orthorhombic CsPbBr3; LDA (remark: doubtful: it relaxed to a cell whose proportions differ from the given one's by over 8%); E_f -1.69 eV/atom
CdHgSe2 [P-4m2]; PBE; V/N 30.3 Å³/atom
Rh3Pb2Se2 [R-3m, no. 166]; r²SCAN; E_f -0.39 eV/atom
ordered Mg0.25Zn0.75O [Pmm2, no. 25], -0.8% uniaxial deformation along [100]; r²SCAN; V/N 11.8 Å³/atom
LaYTe6, two-dimensional crystal, strained +1.5% along both in-plane axes; PBEsol; workfunction 5.07 eV
Pt2Pd3Ge2Si3 [P3m1], at 2.5 GPa; r²SCAN; DOS within ~0.2 eV of EF 0.382 states/eV per atom
ordered Mg0.5Zn0.5O [P3m1, no. 156]; WC; calculated band gap Eg 1.71 eV; vs experiment: Mg0.5Zn0.5O (alloy, P63mc): band gap = 4.5 eV (film)
CoPt2Ni [P3m1, no. 156], +3% biaxial strain parallel to (0001), zero out-of-plane strain; WC; DOS within ~0.2 eV of EF 1.218 states/eV per atom; mean Fermi velocity ⟨vF⟩ 2.997 10⁵ m/s; spin polarisation of the electronic states near the Fermi level -64.82 %; highest spin moment of any atom 2.010 μB
HfGeTe4 [Cmc2_1, no. 36], (010)-plane biaxial strain: -0.75%; HSE06@PBE; calculated band gap Eg 0.55 eV; vs experiment: unstrained HfGeTe4 (Cmc21): band gap = 0.6 eV (UV-vis-NIR absorption)
HfSiO4 [P-42_1m, no. 113]; r²SCAN (remark: doubtful: it includes the strain energy of another functional's geometry); E_f -3.24 eV/atom; vs experiment: HfSiO4 (hafnon (zircon structure), I41/amd): formation enthalpy = -2050.6 kJ/mol (298 K, drop solution calorimetry)
2H-WSe2, (0001)-plane biaxial strain: -1.2%; PBE+D3(BJ); strain energy Es 4.535 meV per atom; ⟨σ∥⟩ (tension positive) -2.955 GPa
TaAs [P6_3mc, no. 186]; SevenNet-l3i5 (machine-learned potential); Voigt–Reuss–Hill shear modulus 33.41 GPa; VRH Young's modulus 93.75 GPa; relative total energy (I41md phase taken as zero) 554.6 meV per atom; Poisson's ratio (Voigt–Reuss–Hill average) 0.403; longitudinal wave speed cL in a polycrystal 4.474 km/s; isotropic aggregate VS 1.803 km/s